DFT results

crystal  space group  theory  atomic volume [Å^3/atom]  measured
RbVO2(HPO4)  Pbca  DFT (r2SCAN)  13.9  -
SrMg8Zn4  I4/mmm  DFT (r2SCAN)  20.8  -
Ce2Zn17  P6_3/mmc  DFT (r2SCAN)  15.9  Ce2Zn17 (R-3m): volume 16.68 Å³/atom (diffraction)
La2YFeBi  P4/mmm  r2SCAN+rVV10  27.7  -
ScPdZn  P-62m  DFT (r2SCAN)  17.1  -
Rb2MoCl6  R-3m  r2SCAN+U+rVV10  27.1  -
Y3ZnGa2  P4/mmm  DFT (r2SCAN)  22.6  -
La6Ga2Ge  Immm  DFT (r2SCAN)  31.1  -
Hf2Ni6Ge  P-3m1  DFT (r2SCAN)  13.1  -
HfTiFe4  P-3m1  DFT (r2SCAN)  13.9  -
CsKCaI4  I4mm  r2SCAN+rVV10  48.0  -
CrBe12  I4/mmm  DFT (r2SCAN)  8.3  -
hydrohalite (NaCl·2H2O)  -  r2SCAN+rVV10  11.4  volume 11.84 Å³/atom (150 K, diffraction)
KCeNpS4  Imma  r2SCAN+rVV10  30.5  -
WCl5  C2/m  r2SCAN+U+rVV10  25.4  -
Ho4Zn5Ge6  Cmc2_1  DFT (r2SCAN)  19.5  -
Pb4Sn2Sb2O13  Imm2  DFT (r2SCAN)  14.2  -
KNa4SnSb3  P2_1/c  r2SCAN+rVV10  30.6  -
Mg2Pd4SnBi  R-3m  DFT (r2SCAN)  17.6  -
Mn2Sb3Te  Pm  DFT (r2SCAN)  25.4  -
WMnP  Pnma  DFT (r2SCAN)  12.6  -
LaCrAs2  R-3m  DFT (r2SCAN)  22.2  -
KCu2HfBr8  P-1  r2SCAN+rVV10  29.9  -
Ra2Ce2O5  Pbam  r2SCAN+U  20.5  -